Computed values

tetragonal barium molybdate; GGA-PBEsol; VRH shear modulus G 25.20 GPa; E_Hill 66.75 GPa; single-crystal elastic constant C11 97.38 GPa; single-crystal elastic constant C12 57.59 GPa; single-crystal elastic constant C13 45.35 GPa
B2 CuPd in Pm-3m; MACE-MPA-0 (machine-learned potential); VRH shear modulus G 44.55 GPa; E_Hill 121.2 GPa; single-crystal elastic constant C11 160.9 GPa; single-crystal elastic constant C12 135.3 GPa; single-crystal elastic constant C44 95.65 GPa; Poisson's ratio (Voigt–Reuss–Hill average) 0.360
tetragonal Ag1 La1 Sb2 in P4/nmm; PET-OMAD-S (machine-learned potential); VRH shear modulus G 28.71 GPa; E_Hill 75.29 GPa; single-crystal elastic constant C11 108.9 GPa; single-crystal elastic constant C12 58.18 GPa; single-crystal elastic constant C13 44.68 GPa; single-crystal elastic constant C33 90.93 GPa
BaS in Fm-3m, on the lattice of SrS; MACE-MPA-0+D3(BJ) (machine-learned potential); VRH shear modulus G 31.90 GPa; E_Hill 85.22 GPa; single-crystal elastic constant C11 217.8 GPa; single-crystal elastic constant C12 20.95 GPa; single-crystal elastic constant C44 11.38 GPa; Poisson's ratio (Voigt–Reuss–Hill average) 0.336
rock-salt magnesium selenide in Fm3̄m, at 6 GPa; GGA-PBEsol; VRH shear modulus G 54.59 GPa; E_Hill 135.9 GPa; single-crystal elastic constant C11 180.3 GPa; single-crystal elastic constant C12 42.95 GPa; single-crystal elastic constant C44 46.79 GPa
wurtzite indium antimonide; PET-OMAD-S (machine-learned potential); VRH shear modulus G 19.27 GPa; E_Hill 50.66 GPa; single-crystal elastic constant C11 70.78 GPa; single-crystal elastic constant C12 33.95 GPa; single-crystal elastic constant C13 29.22 GPa; single-crystal elastic constant C33 83.71 GPa [measured: InSb (F-43m): shear modulus 22.1 GPa (isotropic average of measured elastic constants); InSb (zincblende, F-43m): Young's modulus 61.9 GPa (isotropic polycrystal average)]
chalcopyrite LiInTe2 in I-42d; GGA-PBEsol; VRH shear modulus G 10.33 GPa; E_Hill 27.38 GPa; single-crystal elastic constant C11 33.38 GPa; single-crystal elastic constant C12 19.96 GPa; single-crystal elastic constant C13 22.86 GPa
cubic Hg3 Te4 Zn1 in P4̄3m; PET-OMAD-S (machine-learned potential); VRH shear modulus G 13.72 GPa; E_Hill 37.25 GPa; frequency of the highest optical mode at Γ in the computed cell 164.5 cm-1; ΔE_mix vs. F4̄3m ZnTe and F4̄3m HgTe 7.225 meV per atom; Poisson's ratio (Voigt–Reuss–Hill average) 0.357; longitudinal wave velocity of the polycrystalline aggregate 2.881 km s⁻¹